DFT results

Compound; Method; Mean atomic volume [A^3/atom]; measured
β′-AgMg; DFT (PBE); 19; volume 16.85 Å³/atom (diffraction)